DFT results

PdHf2 (I4/mmm), +1% biaxial strain parallel to (001) by r2SCAN => atomic volume 19 Å^3/atom [experimental value: unstrained PdHf2 (I4/mmm): volume = 19.48 Å³/atom (diffraction)]
body-centered tetragonal In, +1.5% biaxial strain parallel to (001) by r2SCAN => atomic volume 27 Å^3/atom [experimental value: unstrained In (I4/mmm): volume = 26.02 Å³/atom (diffraction)]
Ti2CIn (P63/mmc) by LDA => atomic volume 14 Å^3/atom
GaSb, at p = 0.5 GPa by PBE => atomic volume 30 Å^3/atom
B2 HfRu (Pm-3m) by r2SCAN => atomic volume 17 Å^3/atom [experimental value: volume = 16.90 Å³/atom (diffraction)]
CdPbSe2 (R-3m) by PET-OMAD-S (machine-learned potential) => atomic volume 25 Å^3/atom
LaGa2 (P6/mmm) by PET-OMAD-S (machine-learned potential) => atomic volume 23 Å^3/atom [experimental value: volume = 23.72 Å³/atom (293 K, diffraction)]
rocksalt ZrN by RPBE => atomic volume 12 Å^3/atom [experimental value: volume = 11.99 Å³/atom (diffraction)]
Cd4Se3S (P-43m) by PBE => atomic volume 29 Å^3/atom
B2 AlCo (Pm-3m), -1.6% biaxial strain parallel to (001) by PBE => atomic volume 11 Å^3/atom
anatase-type SnO2 by rigid-ion Morse (force field) => atomic volume 13 Å^3/atom [experimental value: SnO2 (P42/mnm): volume = 11.91 Å³/atom (diffraction)]
GaAs, at p = 0.5 GPa by PBEsol => atomic volume 23 Å^3/atom [experimental value: GaAs (F-43m) at ambient pressure: volume = 22.59 Å³/atom (diffraction)]